DFT results

ordered Mg0.5Zn0.5O [P-4m2], +2% [001] uniaxial strain by r²SCAN => strain energy 0.727 meV per atom, uniaxial stress (tension positive) 1.179 GPa
Ag2ZnGeS4 [I-42m] by PET-OMat-S (machine-learned potential) => elastic constant C44 29.76 GPa, Hill-averaged Poisson ratio 0.337, longitudinal sound speed in the polycrystalline material 4.410 km/s, isotropic aggregate VS 2.188 km/s, Debye temperature ΘD from the average sound velocity 260.8 K
K2NiF4-type Ba2ZrO4, (001) in-plane biaxial strain of -1.5% by SevenNet-l3i5+D3(BJ) (machine-learned potential) => mean atomic volume 16.9 Å³ per atom [observed: unstrained Ba2ZrO4 (I4/mmm): volume 17.16 Å³/atom (diffraction)]
CdHg3Sn4Se4 [P3m1] by LDA (remark: doubtful: it includes the strain energy of another functional's geometry) => ΔH_mix relative to HgSnSe (P3m1) and CdSnSe (P3m1) 0.729 meV per atom
HfMoSn2S8 [C2/m], at 2 GPa by HSE => mean atomic volume 22.1 Å³ per atom
AlSb [P42/mnm], -1.5% [110] uniaxial strain by SCAN+rVV10 => mean atomic volume 30.5 Å³ per atom [observed: unstrained AlSb (F-43m): volume 28.86 Å³/atom (diffraction)]
CsMgP [P4/nmm] by r²SCAN => ΔEf -0.78 eV atom⁻¹
PtNi2Si4 [R-3m] by mBEEF => ΔEf -0.46 eV atom⁻¹
HfVW2 [Cmmm], cell parameters taken from NbVW2 by BEEF-vdW => density of electronic states g(E) within roughly 0.2 eV on either side of the Fermi level 1.010 states/eV per atom, mean carrier speed at the Fermi energy 3.972 10⁵ m/s
MgFePt2 [P4/mmm], (001) in-plane biaxial strain of -0.5% by HSE (remark: without LO-TO splitting) => ω_max(Γ) 302 1/cm
monoclinic ZrMo2O8 [C2/c], +1% [100] uniaxial strain by r²SCAN (remark: without LO-TO splitting) => ω_max(Γ) 1023 1/cm
Au2TiAl [Fm-3m] by GGA-PBEsol => calculated electronic band gap 0.00 eV
Hf3ZrBi2P2 [P3m1] by GGA-PBEsol (remark: without LO-TO splitting) => ω_max(Γ) 389 1/cm
YHBrI [P63mc], under 2 GPa pressure by LDA (remark: without LO-TO splitting) => ω_max(Γ) 1143 1/cm
FeGe2 [I4/mcm], -2.4% uniaxial strain along [001] by HSE (remark: doubtful) => strain energy 4.930 meV per atom, uniaxial stress (tension positive) -4.482 GPa
hexagonal ZrO [P-62m], -0.8% uniaxial strain along [1-100] by GGA-PBEsol => density of electronic states g(E) within roughly 0.2 eV on either side of the Fermi level 0.047 states/eV per atom, strain energy 0.734 meV per atom, uniaxial stress (tension positive) -2.392 GPa
InAg4Sn [C2/m] by r²SCAN => lowest zone-center optical phonon frequency (negative if imaginary) 50.03 1/cm
TiMoTe4 [Pmmn], cell parameters taken from ZrMoTe4 by r2SCAN+rVV10 => lowest zone-center optical phonon frequency (negative if imaginary) 17.95 1/cm
TiTa2N [P4/nmm] by SCAN => density of electronic states g(E) within roughly 0.2 eV on either side of the Fermi level 0.561 states/eV per atom
In3Al2P2As3 [R3m], (0001) in-plane biaxial strain of -1% by PET-OMat-S+D3(BJ) (machine-learned potential) (remark: without LO-TO splitting) => ω_max(Γ) 440 1/cm
Be2GeSiP4 [I-4] by evGW@r2SCAN => calculated smallest direct gap 2.109 eV
chalcopyrite-type CuPN2, +2.25% [110] uniaxial strain by GGA-PBEsol => strain energy 3.808 meV per atom, uniaxial stress (tension positive) 5.761 GPa
TiNiIrSn [I-4m2], cell parameters taken from TiIrRhSn by LDA+SOC (remark: doubtful: the average over energy may be far from the value at the Fermi level itself, and can even change the other way) => density of electronic states g(E) within roughly 0.2 eV on either side of the Fermi level 0.834 states/eV per atom
MgZn3S2Se2 [R3m], +1% [0001] uniaxial strain by r²SCAN => static εr 8.5